Q: What does DFT-r2SCAN give for EuScAl$_{2}$O$_{6}$ (space group Pmc2$_{1}$, orthorhombic)?
A: The average volume per atom is 10 A^3/atom.

Q: What does DFT-r2SCAN give for Ba$_{6}$NiCd$_{2}$ (space group I4/m, tetragonal)?
A: The average volume per atom is 45 A^3/atom.

Q: What does DFT-r2SCAN give for Mg$_{7}$Sn$_{2}$Te$_{3}$ (space group R3m, rhombohedral)?
A: The average volume per atom is 30 A^3/atom.

Q: What does DFT-r2SCAN give for ThCmO$_{2}$(BO$_{3}$) (space group Cm, monoclinic)?
A: The average volume per atom is 13 A^3/atom.

Task: estimate the DFT-PBEsol result for LiPtCrO$_{4}$ (space group Imma, orthorhombic).
Answer: average volume per atom 11 A^3/atom

Task: estimate the DFT-r2SCAN result for LiLa$_{2}$NiO$_{6}$ (space group R$\bar{3}$, rhombohedral).
Answer: average volume per atom 11 A^3/atom

Q: What does DFT-r2SCAN give for ZnScInS$_{4}$ (space group Imma, orthorhombic)?
A: The average volume per atom is 21 A^3/atom.

Q: What does r²SCAN+U give for Mn$_{2}$TiO$_{4}$ (space group Imma, orthorhombic)?
A: The average volume per atom is 12 A^3/atom.
Experimentally, Mn2TiO4 (Fd-3m) has a volume of 11.67 Å³/atom (diffraction).

Q: What does r²SCAN+U give for Cr$_{3}$O$_{5}$ (space group C2/c, monoclinic)?
A: The average volume per atom is 10 A^3/atom.

Q: What does DFT-r2SCAN give for Sr2YPO6 (space group Fm-3m)?
A: The average volume per atom is 12 A^3/atom.

Task: estimate the DFT-r2SCAN result for RbMnCl$_{4}$ (space group R$\bar{3}$, rhombohedral).
Answer: average volume per atom 28 A^3/atom

Q: What does r²SCAN+U give for Ni$_{9}$O$_{10}$ (space group C2/m, monoclinic)?
A: The average volume per atom is 9 A^3/atom.